Computed values

DFT (PBE) run on Au (Im-3m, No. 229) finished: DOS at the Fermi level = 0.301 states/eV per atom, mean magnitude of the group velocity on the Fermi surface = 13.70 10⁵ m/s, second-order elastic constant C11 = 130.7 GPa, second-order elastic constant C12 = 140.4 GPa, second-order elastic constant C44 = 55.25 GPa
PBE+D3(BJ) run on In6SbAs5 (P3m1, No. 156) finished: volume per atom = 30 Å3/atom
HSE06@PBE run on HfGeSi2O8 (I-4m2, No. 119), (110) biaxial strain, ε = +2% finished: theoretical electronic band gap = 3.0 eV
DFT (PBE) run on WMoS4, free-standing 2D crystal finished: CBM depth below vacuum = 4.1 eV
revTPSS run on NbMoN2 (P-3m1, No. 164), uniaxially strained by -3% along [0001], zero transverse strain finished: DOS within ~0.2 eV of EF = 0.388 states/eV per atom
MS2 run on TiTaNbC3 (I4mm, No. 107), (001) biaxial strain, ε = -1.6% finished: DOS within ~0.2 eV of EF = 0.318 states/eV per atom
PET-OMat-S+D3(BJ) (machine-learned potential) run on W2Mo2S7Se (Cm), +1.2% biaxial strain in the (100) plane finished: strain energy per atom = 4.124 meV per atom, ⟨σ∥⟩ (tension positive) = 3.007 GPa
DFT (PBEsol) run on Ti4RuNi3Si4 (Pm, No. 6) finished: theoretical electronic band gap = 0.0 eV
MACE-MPA-0 (machine-learned potential) run on GeV7C7Sn (P3m1, No. 156) (remark: without LO-TO splitting) finished: ω_max(Γ) = 625 1/cm
DFT (PBEsol) run on L12 Ni3Fe (Pm-3m), -1.2% biaxial strain in the (001) plane finished: net magnetization = 1.2 μ_B/atom [observed: unstrained Fe0.25Ni0.75 (Pm-3m): saturation moment per atom 1.22 μB (single crystal, 300 K, atomically ordered, volume magnetization)]
HSE06@PBE run on CdGa2O4 (I-4, No. 82) finished: theoretical electronic band gap = 3.4 eV [observed: CdGa2O4 (Fd-3m): band gap 3.5 eV (powder, diffuse reflectance)]
r2SCAN meta-GGA run on Ga7N2P5 (R3m) (remark: doubtful: it includes the strain energy of another functional's geometry) finished: heat of formation = -0.4 eV atom⁻¹
DFT (PBE) run on Au2InSb (P21/m, No. 11) finished: heat of formation = -0.1 eV atom⁻¹
r2SCAN meta-GGA run on L10 NiPt (P4/mmm) finished: net magnetization = 0.6 μ_B/atom [observed: Ni0.5Pt0.5 (alloy, Fm-3m): saturation moment per atom 0.22 μB (average moment per atom)]
DFT (PBEsol) run on Al8As7Sb (Pm, No. 6) finished: a-axis length = 9.670 angstrom, cell parameter along the b axis = 4.051 angstrom, lattice parameter c = 9.670 angstrom, density ρ = 3.784 g/cc, mean NN distance = 2.470 angstrom, conventional unit cell angle β = 92.94 degrees
DFT-LDA run on MgCd2SSe2 (Imm2, No. 44), (001) biaxial strain, ε = -3.6% (remark: doubtful) finished: lowest optical phonon frequency at Γ (imaginary shown as negative) = 37.56 1/cm